formula, space group, case, functional, remark, result, measured
cubic HoP, Fm-3m, -, r2SCAN+SOC, "The undoped crystal's own electrons and holes change the coefficient by 10 μV/K or more up to 10²⁰ per cm³ at 300 K, up to 10²¹ at 600 K and up to 10²¹ at 900 K, and the second set's often at heavier doping and lower temperature too. Those values, of which some even have their sign reversed, hang on the overlap, and on giving electrons and holes the same relaxation time. r2SCAN can close a real gap. In the DFT code and without spin-orbit coupling, HSE06 gives these bands no gap", "Seebeck coefficient S (undoped, DOS scattering, 300 K) -5 μV K⁻¹; Seebeck coefficient S (undoped, DOS scattering, 600 K) -10 μV K⁻¹; Seebeck coefficient S (undoped, DOS scattering, 900 K) -15 μV K⁻¹", -
rhombohedral AlGaO3, R32, -, DFT (r2SCAN), -, Ga-projected ⟨ω_ph⟩ 245 cm⁻¹; Al-projected ⟨ω_ph⟩ 419 cm⁻¹; O-projected ⟨ω_ph⟩ 515 cm⁻¹, -
monoclinic Rb2S3Si, C2/m, holes, r2SCAN+SOC, -, thermopower at 900 K for a doping level of 1e+18 cm⁻³ 806 μV K⁻¹; thermopower at 900 K for a doping level of 1e+19 cm⁻³ 608 μV K⁻¹; thermopower at 900 K for a doping level of 1e+20 cm⁻³ 410 μV K⁻¹; thermopower at 900 K for a doping level of 1e+21 cm⁻³ 213 μV K⁻¹, -
CdAs2, P41212, at 600 K, r2SCAN+rVV10, -, cubic anharmonicity of the forces at classical thermal amplitudes as a percentage of the harmonic term 27; percentage contribution of four-phonon processes to the scattering of heat-carrying phonons 21; tunnelling contribution as a percentage of thermal conductivity 8, -
monoclinic O7P2Si, P2_1/c, -, hybrid DFT (HSE06), -, optical permittivity ε_opt 2.87; index of refraction 1.69; linear birefringence 0.017; reflectance in the transparent region below the gap 0.066; α_e 8.63 Å³ per formula unit, -
tetragonal FeO6SbSn, P4_2nm, -, r2SCAN+U and HSE06, -, low-frequency dielectric constant 13, -
triclinic F4MgSn, P-1, -, DFT (r2SCAN), -, vibrational Helmholtz energy A_vib at 50 K 47 meV/atom; vibrational Helmholtz energy A_vib at 100 K 44 meV/atom; vibrational Helmholtz energy A_vib at 200 K 31 meV/atom; vibrational Helmholtz energy A_vib at 298 K 8 meV/atom; vibrational Helmholtz energy A_vib at 600 K -102 meV/atom; vibrational Helmholtz energy A_vib at 1000 K -304 meV/atom, -
triclinic AsMg2MnO6, P1, -, r2SCAN+U, without LO-TO splitting, ω_max(Γ) 729 cm⁻¹, -
monoclinic La2MnO6, C2/c, -, r2SCAN+U, -, highest lattice vibrational frequency 945 cm⁻¹; highest zone-center longitudinal optical phonon frequency 934 cm⁻¹; ⟨ω_ph⟩ 337 cm⁻¹; Θ_D from the first moment of the phonon DOS 646 K; largest phonon band gap 313 cm⁻¹; zero-point vibrational energy 62.6 meV/atom, -
monoclinic F11Mn6O, Cm, -, r2SCAN+U and HSE06, -, C46 8.1 GPa, -
trigonal AlBaHSi, P3m1, -, DFT (r2SCAN), -, Ba c-axis RMS displacement at 298 K 0.099 Å; square root of the mean-square displacement (MSD) of Ba along an axis normal to c at 298 K 0.089 Å; Al c-axis RMS displacement at 298 K 0.093 Å; square root of the mean-square displacement (MSD) of Al along an axis normal to c at 298 K 0.085 Å; Si c-axis RMS displacement at 298 K 0.112 Å; square root of the mean-square displacement (MSD) of Si along an axis normal to c at 298 K 0.080 Å, -
trigonal F6TiTl2, P-3m1, holes, HSE06+SOC, -, thermopower at 600 K for a doping level of 1e+18 cm⁻³ 782 μV K⁻¹; thermopower at 600 K for a doping level of 1e+19 cm⁻³ 583 μV K⁻¹; thermopower at 600 K for a doping level of 1e+20 cm⁻³ 387 μV K⁻¹; thermopower at 600 K for a doping level of 1e+21 cm⁻³ 202 μV K⁻¹, -
tetragonal AgBa2CuF2S2, P-4m2, -, hybrid DFT (HSE06), -, optical permittivity ε_opt 4.55; index of refraction 2.13; linear birefringence 0.247; reflectance in the transparent region below the gap 0.131; α_e 20.8 Å³ per formula unit, -
perovskite KMgF3, Pm-3m, -, DFT (r2SCAN), -, mean force-constant self-term for K 52 N/m; mean force-constant self-term for Mg 201 N/m; mean force-constant self-term for F 102 N/m, -
fingerite (Cu11O26V6), -, -, DFT (r2SCAN), -, atomic volume 11 A^3/atom, volume 11.49 Å³/atom (diffraction)
Rb2TeSe4, C2/m, -, r2SCAN and r2SCAN+rVV10, -, low-frequency dielectric constant 14, -
monoclinic K2S6Sc2Sn, C2/m, -, r2SCAN+rVV10, -, one-dimensional r.m.s. amplitude of vibration of potassium atoms at 298 K 0.135 Å; one-dimensional r.m.s. amplitude of vibration of scandium atoms at 298 K 0.098 Å; one-dimensional r.m.s. amplitude of vibration of tin atoms at 298 K 0.093 Å; one-dimensional r.m.s. amplitude of vibration of sulfur atoms at 298 K 0.097 Å, -
monoclinic Se4Sn3Sr, Pm, -, HSE06+SOC, -, intrinsic carrier concentration n_i at T = 600 K 7.8e+15 cm^-3; intrinsic carrier concentration n_i at T = 900 K 2.6e+17 cm^-3, -
BaSi4O9, P321, at 300 K, DFT (r2SCAN), -, frequency ω at which the normalized cumulative κ_L reaches 50% 79 cm⁻¹; frequency ω at which the normalized cumulative κ_L reaches 90% 419 cm⁻¹, -
monoclinic Bi4GeS7, Cm, -, DFT (r2SCAN), -, Kurtz–Perry effective second-harmonic generation coefficient d_KP 49.9 pm/V; maximum SHG coefficient d for parallel pump and harmonic polarizations 88.2 pm/V; Miller's rule coefficient Δ 0.022 pm/V, -
orthorhombic Ag2GeS4Sr, I222, holes, r2SCAN+SOC, "The undoped crystal's own electrons and holes change the coefficient by 10 μV/K or more up to 10¹⁸ per cm³ at 900 K, and the second set's often at heavier doping and lower temperature too. Those values hang on the gap, and on giving electrons and holes the same relaxation time. r2SCAN usually makes a gap too narrow. HSE06 gives these bands a gap of 1.41 eV", maximum power factor per unit relaxation time (PF/τ) at room temperature 3.0 ×10¹⁰ W/(m K² s); maximum power factor per unit relaxation time (PF/τ) at 600 K 8.3 ×10¹⁰ W/(m K² s); maximum power factor per unit relaxation time (PF/τ) at 900 K 15 ×10¹⁰ W/(m K² s), -
cubic In7Sr11, Fm-3m, -, DFT (r2SCAN), -, volumetric expansion from zero-point vibrations relative to the static lattice 0.34 % of volume; equilibrium volume at room temperature 39.91 A^3/atom; crystal density (300 K) 4.09 g/cm³; bulk modulus without zero-point or thermal effects 25 GPa; inverse compressibility at 0 K 25 GPa; inverse compressibility at room temperature 24 GPa, -
Cs2NaYSb2, Ibam, -, r2SCAN+rVV10, -, highest lattice vibrational frequency 206 cm⁻¹; ⟨ω_ph⟩ 93 cm⁻¹; Θ_D from the first moment of the phonon DOS 178 K; largest phonon band gap 18 cm⁻¹; zero-point vibrational energy 17.3 meV/atom; c_v at 298 K 0.236 kJ/(kg K), -
monoclinic BaMgO7Si2Sr, P2_1, T/K = 300, DFT (r2SCAN), -, frequency ω at which the normalized cumulative κ_L reaches 50% 48 cm⁻¹; frequency ω at which the normalized cumulative κ_L reaches 90% 332 cm⁻¹, -